When tetragonal Sc<sub>2</sub>BC<sub>2</sub> (space group I4/mmm) is calculated with DFT (PBEsol), the V/N is 11.6 A^3/atom. We ran PET-OMat-S (machine-learned potential) on hexagonal GaFe<sub>6</sub>Si (space group P-6m2) and found that its V/N is 11.7 A^3/atom. When tetragonal SnBa<sub>4</sub>Br<sub>10</sub> (space group I4/m) is calculated with PET-MAD-S 1.6 (machine-learned potential), the V/N is 36.8 A^3/atom. We ran r2SCAN meta-GGA on orthorhombic ordered Zr<sub>2</sub>AuZn<sub>0.75</sub>Hg<sub>0.25</sub> (space group Immm) and found that its V/N is 19.3 A^3/atom. We ran DFT (PBEsol) on monoclinic Nb<sub>9</sub>Ta<sub>2</sub> (space group C2/m) (+4.5% uniaxial strain along [001]) and found that its V/N is 17.6 A^3/atom. We ran MACE-MPA-0 (machine-learned potential) on tetragonal Sn<sub>2</sub>TiMnPr (space group I-4m2) and found that its V/N is 23.1 A^3/atom. We ran HSE06+D3 on monoclinic C<sub>4</sub>H<sub>4</sub>O<sub>2</sub> (space group P2<sub>1</sub>) (+3% biaxial strain in the (001) plane) and found that its V/N is 10.5 A^3/atom. As measured, unstrained C4H4O2 (P21) has a volume of 10.63 Å³/atom (190 K, diffraction). We ran PET-OMAD-S+D3(BJ) (machine-learned potential) on triclinic C<sub>12</sub>H<sub>12</sub>N<sub>2</sub>Te<sub>2</sub> (space group P-1) (at 3 GPa) and found that its V/N is 9.1 A^3/atom. In experiments on C12H12N2Te2 (P-1) at ambient pressure, the volume is 11.63 Å³/atom (93 K, diffraction). When rhombohedral As<sub>10</sub>Te<sub>3</sub> (space group R-3m) is calculated with r2SCAN+D3(BJ), the V/N is 23.8 A^3/atom. We ran HSE06 hybrid DFT on monoclinic Al<sub>5</sub>Cu<sub>4</sub>Rh (space group C2/m) and found that its V/N is 14.1 A^3/atom. When tetragonal In<sub>2</sub>AuTi (space group P4/mmm) is calculated with r2SCAN meta-GGA, the V/N is 19.2 A^3/atom. We ran MACE-MPA-0+D3(BJ) (machine-learned potential) on trigonal Bi<sub>4</sub>As<sub>2</sub>Se<sub>3</sub> (space group P-3m1) and found that its V/N is 27.7 A^3/atom.